Simulation summary

Ag<sub>3</sub>Pd (I4/mmm) | HSE06 | cell volume per atom: 16.9 Å3/atom
AsAuCaSr (F-43m) | LDA | cell volume per atom: 23.6 Å3/atom
Si6GeCSn4 (C2) | HSE06 | cell volume per atom: 22.6 Å3/atom
La<sub>3</sub>Zn<sub>2</sub> (I4/mmm) | HISS | cell volume per atom: 29.9 Å3/atom
Ru<sub>3</sub>Ta<sub>2</sub>Y (P4/mmm) | OFR2 | cell volume per atom: 17.0 Å3/atom
Ag<sub>5</sub>Sr (P6/mmm), +3% (11-20) biaxial strain | HSE06 | cell volume per atom: 23.0 Å3/atom; vs measured: unstrained Ag5Sr (P6/mmm): volume 21.29 Å³/atom (diffraction)
Pb<sub>5</sub>S<sub>5</sub>SnTe (P3m1) | TM | cell volume per atom: 27.4 Å3/atom
AgAlCu<sub>2</sub> (I4/mmm) | WC | cell volume per atom: 13.5 Å3/atom
Cu<sub>2</sub>MnSe<sub>4</sub>Si (I-42m), +0.8% (001) biaxial strain | r2SCAN | cell volume per atom: 21.8 Å3/atom
NiV<sub>5</sub> (Cmmm), at a pressure of 6 GPa | LDA | cell volume per atom: 11.9 Å3/atom
AlCu<sub>2</sub>Ta (P4/mmm) | PET-OMat-S (machine-learned potential) | cell volume per atom: 14.0 Å3/atom
MgSbSe2I (C2/m), -1.6% uniaxial strain along [100] | MACE-MPA-0 (machine-learned potential) | cell volume per atom: 28.6 Å3/atom
TiCu2Al (Fm-3m) | r2SCAN | cell volume per atom: 13.4 Å3/atom; vs measured: volume 13.66 Å³/atom (diffraction)
indium phosphide (I4/m), at a pressure of 2 GPa | SOGGA | cell volume per atom: 20.0 Å3/atom; vs measured: InP (F-43m) at ambient pressure: volume 25.41 Å³/atom (diffraction)
B<sub>3</sub>GaSb<sub>4</sub> (Pmm2) | HSE06 | cell volume per atom: 20.3 Å3/atom
Hf2O (P-3m1) | MACE-MPA-0 (machine-learned potential) | cell volume per atom: 15.5 Å3/atom
Cd<sub>6</sub>S<sub>2</sub>SeTe<sub>3</sub> (P1) | HISS | cell volume per atom: 30.2 Å3/atom
MgMo<sub>2</sub>Si<sub>2</sub> (P4/mbm) | SOGGA | cell volume per atom: 14.3 Å3/atom
TiCu2 (P6/mmm) | r2SCAN | cell volume per atom: 13.0 Å3/atom
epsilon-bismuth oxide | MACE-MPA-0 (machine-learned potential) (remark: doubtful: it relaxed to a cell whose proportions differ from the given one's by over 8%) | cell volume per atom: 20.7 Å3/atom; vs measured: volume 17.62 Å³/atom (293 K, diffraction)
CdHg<sub>4</sub>MgTe<sub>6</sub> (P3m1), +1% (0001) biaxial strain | r2SCAN | cell volume per atom: 35.6 Å3/atom
Ra2ScBiO6 (Fm-3m) | r2SCAN | cell volume per atom: 15.2 Å3/atom
AgIn<sub>4</sub>Ni (P4/mmm) | BEEF-vdW | cell volume per atom: 23.6 Å3/atom
Ta4ZrNb (P2/m) | HSE06 | cell volume per atom: 18.8 Å3/atom